[r2SCAN] Mo3GeSi2 [P4/mmm], on the lattice of Ru3GeSi2: ρλ figure of merit for c-axis transport = 6.153 10⁻¹⁶ Ω m²
[SCAN] AlCaCu [P6̄m2, #187] (remark: doubtful: it includes the strain energy of another functional's geometry): energy difference ΔE with respect to the P6̄2m phase = 57.40 meV per atom
[PET-OMat-S (machine-learned potential)] AgAu₂Sn [P4/mmm, #123]: lowest zone-centre optic mode frequency (negative when imaginary) = 54.39 cm-1
[r2SCAN] Fe2AlSi [P4/mmm] (remark: without LO-TO splitting): ω_max(Γ) = 383 cm-1
[PBEsol] IrNiP₂Sr [I4̄m2, #119]: Drude plasma energy ħω_p averaged over directions = 4.361 eV, basal-plane Drude plasma energy ħω_p = 4.668 eV, c-axis Drude plasma frequency = 3.671 eV, bulk resistivity × MFP, directional mean = 12.03 10⁻¹⁶ Ω m², in-plane ρλ product = 10.10 10⁻¹⁶ Ω m², ρλ figure of merit for c-axis transport = 19.46 10⁻¹⁶ Ω m²
[r2SCAN] CoSi₂WZr [I4̄m2, #119], +3% (110) biaxial strain, out-of-plane dimension fixed (remark: without LO-TO splitting): ω_max(Γ) = 439 cm-1
[PBEsol] V2AlO [P63/mmc]: lowest zone-centre optic mode frequency (negative when imaginary) = 101.7 cm-1, phonon-limited in-plane resistivity ρ_ab at 300 K = 33.86 μΩ·cm, c-axis electron-phonon resistivity at 300 K = 306.3 μΩ·cm, electron-phonon coupling constant λ = 0.338, electron mean free path at 300 K = 3.342 nm
[AM05] CsF₆Os [R3̄, #148]: magnetic moment per atom = 0.38 μB per atom
[PET-OMAD-S (machine-learned potential)] AlCa₂Ga₃ [Cm, #8]: atomic volume = 20.7 Å^3/atom
[MACE-MPA-0 (machine-learned potential)] Cd₃STe₃Zn [P3m1, #156]: formation enthalpy = -0.45 eV atom⁻¹
[AM05] AsPt₅Y [P4/mmm, #123] (remark: doubtful: it includes the strain energy of another functional's geometry): formation enthalpy = -0.69 eV atom⁻¹
[r2SCAN] CaCdPH [R-3m], on the lattice of CaZnPH: average nearest-neighbor distance = 2.201 Å, first-shell ⟨d⟩ at the Cd site = 1.869 Å
[HISS] CrGe₄V₃Zr₄ [C2/m, #12], P = 15 GPa: computed E_g = 0.00 eV
[PET-MAD-S 1.6 (machine-learned potential)] CoGe₂ [Cmce, #64], under biaxial strain of -1.5% in the (100) plane: lowest zone-centre optic mode frequency (negative when imaginary) = 117.0 cm-1
[MACE-MPA-0 (machine-learned potential)] Al₅Ir₄Ta [P4/mmm, #123]: K_0 = 237 GPa
[PBEsol] FeLa₂Sn [R3m, #160] (remark: not the ground state): formation enthalpy = -0.19 eV atom⁻¹
[LDA] HfPt2Au [P4/mmm]: density of states within about 0.2 eV of the Fermi energy = 1.050 states/eV per atom, Fermi velocity averaged over the Fermi surface = 2.160 10⁵ m/s
[HISS] GaNiRuZn [F4̄3m, #216]: atomic volume = 12.5 Å^3/atom
[LDA] AgCa₃Sr [Pm3̄m, #221]: atomic volume = 37.6 Å^3/atom
[optPBE-vdW] Ni₃W [I4/mmm, #139]: atomic volume = 12.0 Å^3/atom
[LDA] NbNi [P4/mmm, #123]: atomic volume = 13.4 Å^3/atom
[r2SCAN] InBNAs [R3m], +1.5% shear strain between [1-100] and [0001]: density of states within about 0.2 eV of the Fermi energy = 0.028 states/eV per atom, energy difference ΔE with respect to the unstrained lattice = 0.495 meV per atom, shear stress = 0.705 GPa
[r2SCAN+SOC] NbSe₂ [P6₃/mmc, #194]: atomic volume = 25.6 Å^3/atom; vs experimental value: volume = 21.44 Å³/atom (diffraction)
[PBEsol] In2GaAl2Sb5 [Imm2]: K_0 = 49 GPa
[PBEsol] CsGaH₂ [Cmcm, #63]: formation enthalpy = -0.27 eV atom⁻¹
[WC] MgO₃Zn₂ [I4/mmm, #139], under biaxial strain of +0.75% in the (001) plane: computed lowest direct bandgap = 2.623 eV; vs experimental value: MgO3Zn2 (alloy, P63mc): band gap = 3.99 eV (film, optical transmission)
[PBEsol] SrIr3Ga2 [P6/mmm]: second-order elastic constant C44 = 82.59 GPa, Drude plasma energy ħω_p averaged over directions = 5.520 eV, basal-plane Drude plasma energy ħω_p = 3.925 eV, c-axis Drude plasma frequency = 7.785 eV, bulk resistivity × MFP, directional mean = 11.06 10⁻¹⁶ Ω m², in-plane ρλ product = 15.90 10⁻¹⁶ Ω m²
[PET-MAD-S 1.6 (machine-learned potential)] AlAuCd₂Se₄ [I4̄2m, #121]: lowest zone-centre optic mode frequency (negative when imaginary) = -36.75 cm-1
[PBEsol] TiSiC2 [P63mc]: K_0 = 186 GPa
[PBEsol] Pd₃W [I4/mmm, #139], using the NbPd₃ cell parameters: computed E_g = 0.00 eV
[HSE06] La3Ga2 [I4/mmm]: density of states within about 0.2 eV of the Fermi energy = 0.950 states/eV per atom
[PBEsol] scheelite-type MoO₄Sr [I4₁/a, #88], under biaxial strain of +0.75% in the (001) plane: atomic volume = 14.5 Å^3/atom; vs experimental value: unstrained MoO4Sr (I41/a): volume = 14.71 Å³/atom (diffraction)